Benchmark for PdC4N2H6Br2 (P21/c)

Volume. Calculations give 14.26 Å³/atom with r2SCAN+rVV10. Experiment gives 14.79 Å³/atom (173 K, diffraction).